DFT results

Hf2Co2Zn in Immm by SOGGA => optical reflectivity at a wavelength of 589 nm 58.41 %, 589 nm refractive index 3.409, k at 589 nm 3.654, 193 nm refractive index 1.434, k at 193 nm 2.271
rhombohedral Fe₂GaAsO₆ in R3 by DFT (r2SCAN) => total magnetic moment per atom 0.00 μ_B/atom
monoclinic Hg₂PbBi₅ intermetallic in Cm by DFT (r2SCAN) => calculated electronic band gap 0.00 eV
hexagonal Y₂Rh₆Al₃B (yttrium rhodium aluminum boride) in P6̄m2 by MACE-MPA-0 (machine-learned potential) (remark: without LO-TO splitting) => highest optical phonon frequency at Γ 458 cm^-1
Ir2CuAl4 in R-3m, +1.5% biaxial strain in the (0001) plane by SCAN => D(E) averaged from about 0.2 eV below to about 0.2 eV above EF 0.241 states/eV per atom
tetragonal V₄N₃ (vanadium nitride) in I4/mmm by DFT (r2SCAN) => density 6.193 g/cm3, mean nearest-neighbour (NN) spacing 2.010 Å, length of lattice vector a 4.067 Å, c 7.969 Å, average distance from the V site to the atoms in its nearest-neighbour shell 2.025 Å
hexagonal Co₃Cu intermetallic in P6₃/mmc by EAM (force field) => volume 11.3 Å^3/atom
HfZr2Pd4Ge2Si2 in Immm by hybrid DFT (HSE06) => enthalpy of formation -0.96 eV per atom
tetragonal Co₅PtCu intermetallic in I4mm by PET-OMat-S (machine-learned potential) => bulk modulus B 178 GPa
triclinic C₇H₅NO₅ in P1̄, (001) biaxial strain, ε = +0.75% by r²SCAN+D3(BJ) => volume 9.6 Å^3/atom [measured: unstrained C7H5NO5 (P-1): volume 9.91 Å³/atom (120 K, diffraction)]
hexagonal Hf₄AlC₂Se in P6̄m2, (0001) biaxial strain, ε = +0.75% by DFT (r2SCAN) => D(E) averaged from about 0.2 eV below to about 0.2 eV above EF 0.180 states/eV per atom, strain energy 1.925 meV atom⁻¹, average of the two in-plane principal stresses (tension taken as positive) 2.497 GPa
Al5As4Sb in R-3m by PET-OMAD-S (machine-learned potential) => single-crystal elastic constant C44 42.01 GPa, Poisson's ratio (Hill) 0.296, polycrystalline P-wave velocity 4.996 km/s, polycrystalline transverse sound velocity 2.687 km/s, Debye temperature ΘD from the average sound velocity 334.7 K